- MoTeSe, sheet: r2SCAN ionization potential (IP) 5.20 eV
- ordered MoS₀.₅Se₁.₅ (space group Pmn2₁, #31), -0.8% equibiaxial strain in (001): HSE06 calculated bandgap energy 1.38 eV
- LuTaO₄ (space group P4̄m2, #115): PBE ρ 10.11 g/cm³, average nearest-neighbour interatomic distance 2.085 Å, unit cell dimension a 3.575 Å, cell length c 5.398 Å, average of the 4 shortest interatomic distances from the Lu site 2.154 Å [experimental value: LuTaO4 (phase not stated): density 9.75 g/cm³]
- ordered In₀.₅Ga₀.₅ (space group C2/m, #12): PBEsol ΔHf 0.06 eV/atom
- In3P2As (space group Imm2): PBEsol bulk modulus B0 63 GPa
- hexagonal ZrRuP: PBEsol volume 14.9 Å³/atom
- Fe₂PtNi₅ (space group Cmmm, #65): PBE density of states within about 0.2 eV of the Fermi energy 0.763 states/eV per atom, spin polarisation in the vicinity of the Fermi level -58.55 %, maximum spin magnetic moment on a single atom 2.925 μ_B
- ordered Hg₀.₆₂₅Zn₀.₃₇₅S₀.₈₇₅Se₀.₁₂₅ (space group P3m1, #156): PET-OMat-S (machine-learned potential) C44 18.31 GPa, Poisson's ratio (Hill) 0.336, polycrystalline longitudinal sound velocity 3.524 km/s, shear sound speed (polycrystalline) 1.750 km/s, elastic-constant Debye temperature TD 200.6 K
- C15 NbCr₂ (space group Fd3̄m, #227), -1% equibiaxial strain in (111): PBEsol density of states within about 0.2 eV of the Fermi energy 1.069 states/eV per atom, energy relative to the unstrained structure 2.792 meV atom⁻¹, mean in-plane stress (negative in compression) -3.453 GPa
- Au₂HfS₃ (space group Cc, #9): PBE (remark: doubtful) electron effective mass m* 1.41 m0
- WTaCN (space group Pm): PBEsol volume 10.5 Å³/atom
- PbSnBr₆ (space group R3, #146): PBE+D3(BJ) ΔHf -0.98 eV/atom
- Ru₆Ir (space group P3̄m1, #164): GFN1-xTB (tight binding) volume 14.2 Å³/atom
- ordered MoS₁.₅Se₀.₅ (space group Pmm2, #25), +1.2% equibiaxial strain in (010): PBE+D3(BJ) directionally averaged hole effective mass (harmonic mean) 0.709 m0, energy relative to the unstrained structure 3.873 meV atom⁻¹, mean in-plane stress (negative in compression) 3.041 GPa
- LiH (space group Fm-3m), -3% uniaxial strain along [110]: LDA volume 7.5 Å³/atom [experimental value: unstrained LiH (Fm-3m): volume 8.45 Å³/atom (diffraction)]
- Mg₂MoN₂Br (space group P6̄m2, #187), keeping the Mg₂MoN₂Cl lattice: LDA (remark: doubtful) density of states within about 0.2 eV of the Fermi energy 0.369 states/eV per atom